Within DFT-HSE06, CuBS2 (space group I-42d, tetragonal) is found to have a computed band gap of 2.8 eV. In experiments on CuBS2 (I-42d), the optical gap is 3.61 eV (at an unstated temperature, by diffuse reflectance, on a powder). AcCoSbO6 (space group C2, monoclinic) was studied in DFT-HSE06, where its computed band gap equals 3.1 eV. Within DFT-HSE06, beta-manganese sulfide is found to have a computed band gap of 3.4 eV. He (space group Fm-3m) was studied in DFT-HSE06 (remark: HSE06's gap comes out well under the semilocal one, so its electrons may have settled in another state), where its computed band gap equals 17.3 eV. Within r2SCAN+U, Sr2Co2O5 (space group P4/mmm) is found to have a computed band gap of 0.9 eV. Sr4Ca4Mn7TiO24 (space group Cm, monoclinic) was studied in DFT-HSE06, where its computed band gap equals 2.1 eV. Ti4V2Zn3C3 (space group C2/c, monoclinic) was studied in DFT-r2SCAN, where its computed band gap equals 0.0 eV. Within DFT-HSE06, MnRh2IrO8 (space group Cmmm) is found to have a computed band gap of 0.0 eV.